Computed values

Sn2GeSi (P3m1) by DFT (LDA) => calculated band gap 0.00 eV
NiBi2 (C2/m) by DFT-PBE => mean atomic volume 24.3 Å3/atom
Hg2TeO4 (P2/c) by rev-vdW-DF2 => enthalpy of formation -0.62 eV per atom
Li2CPN (Fmm2) by DFT-PBEsol => Li2CN2–Li2CP2 mixing energy (I4/mmm endmembers as reference) 61.44 meV/atom
GeCrTe3, sheet by DFT-PBEsol => calculated E_LUMO − E_HOMO 0.183 eV
SnGeS3 (P2_1/c), 2D sheet, 2 monolayers by DFT-PBEsol => calculated direct band gap 1.485 eV [measured: bulk SnGeS3 (P21/c): band gap = 2.23 eV]
(110) GeSiO4 surface (C222_1), d_slab = 5.0 Å by DFT (r2SCAN) => calculated band gap 5.13 eV
HfTiV2Si8 (Cm) by r²SCAN+D3(BJ) => mean atomic volume 13.7 Å3/atom